Computed values

We ran DFT (r2SCAN) on the (11-20) surface plane of O₆PbRaTe (space group P312) (5.5 Å thick film) and found that its E_vac − E_VBM is 7.11 eV.

When HgTcF6 (space group C2/m) is calculated with r2SCAN+D3(BJ), the V/N is 14.4 Å^3/atom.

We ran PET-OMAD-S (machine-learned potential) on Sc₄Y (space group I4/mmm) and found that its stiffness matrix element C44 is 31.11 GPa, its ν (Hill average) is 0.273, its v_L (polycrystal) is 4.741 km/s, its shear sound speed (polycrystalline) is 2.647 km/s and its Debye temperature derived from elastic moduli is 300.4 K.

We ran PBEsol+DMFT on neutral copper at an interstitial site in Mg₂MnS₈Sc₃ (space group R-3m) (28 atoms/cell) and found that its largest lasting magnetic moment of any d shell in the paramagnetic regime is 4.261 μB and its largest instantaneous d-shell moment m_inst is 4.337 μB.

When a neutral hafnium-on-copper antisite (13-fold site) in Cu₃Hf₅ (space group P4/mmm) (supercell of 32 atoms, under hafnium-rich conditions) is calculated with r2SCAN+SOC (remark: doubtful: it includes the strain energy of another functional's geometry), the E_f is 1.33 eV.

When a germanium atom occupying a carbon lattice site (site 1 of 2) in shortite C₃Ca₂Na₂O₉ (substituted fraction x = 1/6) is calculated with hybrid DFT (HSE06), the calculated largest energy gap near the Fermi level is 5.181 eV and the calculated HOMO-LUMO energy gap ΔE_HL is 5.181 eV. Experimentally, undoped C3Ca2Na2O9 (Amm2) has an optical gap of 6.05 eV (powder, UV cutoff edge in diffuse reflectance).

When a neutral lead-site vacancy (site 4 of 4) in Pb₇Se₆Te (space group P-1) (28-atom supercell, elemental reference states) is calculated with rMS-RPBEl (remark: doubtful: it includes the strain energy of another functional's geometry), the E_f is 1.91 eV.

We ran optB88-vdW on neutral hydrogen at an interstitial site in AuIrLa₃ (space group Cmcm) (30-atom supercell, elemental reference states) (remark: doubtful: it includes the strain energy of another functional's geometry) and found that its E_f is -0.91 eV.

We ran hybrid DFT (HSE06) on a neutral yttrium-on-silver antisite in AgAuPdY (space group I-4m2) (32 atoms/cell) and found that its N(E) within ~0.4 eV of E_F is 0.377 states/eV per atom.

When the (110) surface plane of PtRu (space group P4/mmm) (7.6 Å thick film) is calculated with PET-OMat-S (machine-learned potential), the surface formation energy is 2.42 J/m2.

When an iron atom occupying a cadmium lattice site in cadmium silicon diphosphide chalcopyrite (substituted fraction x = 1/10) is calculated with optB88-vdW (remark: doubtful), the calculated largest energy gap near the Fermi level is 0.546 eV. Experiment gives undoped CdSiP2 (I-42d) a band gap of 2.2 eV.

We ran DFT (LDA) on AsBi₃S₃ (space group P2₁/m) (remark: doubtful: it includes the strain energy of another functional's geometry) and found that its formation enthalpy is -0.26 eV atom⁻¹.